Calculated properties

At the r2SCAN+rVV10 level, BaAg2SiTe4 (space group I-42m) shows a total magnetic moment per atom of 0.00 μB per atom.

According to r2SCAN+U, NaFeF3 (space group Cmcm) has a total magnetic moment per atom of 0.00 μB per atom.

According to r²SCAN, Mn8Co (space group I4/mmm) has a total magnetic moment per atom of 0.00 μB per atom.

According to r²SCAN, Zr9S2 (space group I4_1/amd) has a total magnetic moment per atom of 0.00 μB per atom.

According to r²SCAN, AgCuZnGeTe4 (space group I-4) has a total magnetic moment per atom of 0.00 μB per atom.

According to r²SCAN, Zr3Fe4Ge4 (space group Immm) has a total magnetic moment per atom of 0.00 μB per atom.

At the r²SCAN level, dimer-phase Cs3Sb2I9 shows a total magnetic moment per atom of 0.00 μB per atom.

According to r²SCAN, TiCu4Al (space group P3m1) has a total magnetic moment per atom of 0.00 μB per atom.

According to r²SCAN, ErTiSi (space group P4/nmm) (remark: 4f moments left out) has a total magnetic moment per atom of 0.16 μB per atom.

According to r2SCAN+rVV10, YNi2In (space group Pmma) has a total magnetic moment per atom of 0.00 μB per atom.

At the r²SCAN level, Sc4Ni3Si (space group Amm2) shows a total magnetic moment per atom of 0.00 μB per atom.

At the r2SCAN+rVV10 level, ZrGeTe4 (space group Cmc2_1) shows a total magnetic moment per atom of 0.00 μB per atom.

When Mn5SiB2 (I4/mcm) is measured, the saturation moment per atom is 0.7664 μB (polycrystal, 5 K, SQUID magnetometry). At the r²SCAN level, Mn5SiB2 (space group I4/mcm) shows a total magnetic moment per atom of 1.21 μB per atom.

At the r²SCAN level, DyFe4Si2 (space group Pnnm) (remark: 4f moments left out) shows a total magnetic moment per atom of 1.31 μB per atom.

According to r²SCAN, Ti3C2H (space group R3m) has a total magnetic moment per atom of 0.00 μB per atom.

Experiment gives LaFeO3 (Pnma) a saturation moment per atom of 0.0088 μB (orthorhombic perovskite, single crystal, in a saturating field, weak ferromagnetic moment of canted antiferromagnet, bulk). At the r2SCAN+U level, orthorhombic LaFeO3 shows a total magnetic moment per atom of 0.00 μB per atom.